At the r²SCAN level, RuRh3 in Cmmm, #65 shows a density of states within about 0.2 eV of the Fermi energy of 1.163 states/eV per atom, a mean magnitude of the group velocity on the Fermi surface of 5.126 10⁵ m/s, an orientationally averaged unscreened plasma frequency of 8.932 eV and a ⟨ρλ⟩ (orientational average) of 3.894 10⁻¹⁶ Ω m².
At the MACE-MPA-0 (machine-learned potential) level, Ag2ZnSiS3Se in Cm shows a V/N of 22.3 A^3/atom.
At the N12 level, Sr2MnZnO2Se2 in Cm shows a theoretical energy band gap of 0.93 eV.
At the HSE level, Ga3N2Sb in Cm shows a V/N of 16.2 A^3/atom.
At the HSE level, TaWGe2 in Pm, #6 shows a heat of formation of 0.16 eV atom⁻¹.
According to HSE, VGeAs in I4mm, #107 has a lowest optical-branch frequency at the BZ center (negative for an imaginary mode) of 171.6 cm⁻¹.
According to PBEsol+DMFT, ordered W0.75Mo0.25N in Pm, #6 has a largest lasting magnetic moment of any d shell in the paramagnetic regime of 0.126 μB, a largest instantaneous d-electron local moment of 1.755 μB and an effective mass enhancement of 1.038.
At the HSE level, rhombohedral potassium niobium oxide ([11-20] axis strained uniaxially by +4.5%) shows a theoretical smallest valence-to-conduction band gap at the same k-point of 4.749 eV.
At the r²SCAN level, ZnAlAsO in Pca21, #29 (remark: doubtful) shows an εs of 13.3.
According to HSE, ordered In0.25Ga0.5Al0.25P in P3m1, #156 (keeping the InGa2AlAs4 lattice) (remark: without LO-TO splitting) has a top zone-centre optical mode of 397 cm⁻¹.
According to HSE, Mo2SSe3 in C2/m has a theoretical energy band gap of 0.00 eV.
At the PET-MAD-S 1.6 (machine-learned potential) level, ordered Mg0.5Hg0.25Zn0.25Se in R3m, #160 shows a V/N of 26.3 A^3/atom.
At the GGA-PBEsol level, PbReF6 in R-3, #148 (remark: without LO-TO splitting) shows a top zone-centre optical mode of 613 cm⁻¹.
At the BEEF-vdW level, 1T-silicon ditelluride (+2% axial strain along [11-20] at fixed cross-section) (remark: without LO-TO splitting) shows a top zone-centre optical mode of 297 cm⁻¹.
At the PET-MAD-S 1.6 (machine-learned potential) level, ordered In0.25Al0.75Sb0.5As0.5 in P3m1, #156 shows a lowest optical-branch frequency at the BZ center (negative for an imaginary mode) of 37.37 cm⁻¹, a directionally averaged lattice thermal conductivity κL at 300 K of 14.16 W/m-K, a κL perpendicular to c at 300 K of 17.56 W/m-K, a c-axis κ_lat at 300 K of 7.356 W/m-K and an isotropic average of the lattice thermal conductivity tensor at 300 K in the absence of isotopic disorder of 14.24 W/m-K.
According to r²SCAN, CaMgScWO6 in Cm, #8 has a density of states within about 0.2 eV of the Fermi energy of 0.440 states/eV per atom.
Experimentally, Ca2V2O7 (P-1) has a band gap of 2.67 eV (powder, UV-visible absorption edge). According to HSE, calcium pyrovanadate in P-1, #2 has a theoretical smallest valence-to-conduction band gap at the same k-point of 4.590 eV.
At the r²SCAN level, Mn2Co3Al in Cmmm, #65 shows a first-shell Al bond distance (max.) of 2.855 Å.
At the DFT-LDA level, Zr3V2Zn in P4/mmm, #123 (remark: not the ground state; doubtful) shows a V/N of 17.0 A^3/atom.
According to r2SCAN0, ZnScAlSe3Te in P1 (on the lattice of ZnGaAlSe3Te) has a theoretical energy band gap of 3.21 eV.
According to GGA-PBEsol, ZrV3P2 in I4mm, #107 has a C33 of 339.7 GPa, a C44 of 94.67 GPa and an isotropic Poisson ratio (VRH) of 0.346.
According to PET-MAD-S 1.6 (machine-learned potential), lanthanum fluoride sulfide in R-3m, #166 has a directionally averaged lattice thermal conductivity κL at 300 K of 3.326 W/m-K, a κL perpendicular to c at 300 K of 3.485 W/m-K, a c-axis κ_lat at 300 K of 3.008 W/m-K and an isotropic average of the lattice thermal conductivity tensor at 300 K in the absence of isotopic disorder of 3.329 W/m-K.
According to HSEsol, HfTa2C2 in Immm, #71 (remark: without LO-TO splitting) has a top zone-centre optical mode of 680 cm⁻¹.
At the PBEsol+SOC level, PdAuIn2 in P4/mmm, #123 (under 15 GPa pressure) shows a density of states within about 0.2 eV of the Fermi energy of 0.242 states/eV per atom and a mean magnitude of the group velocity on the Fermi surface of 11.06 10⁵ m/s.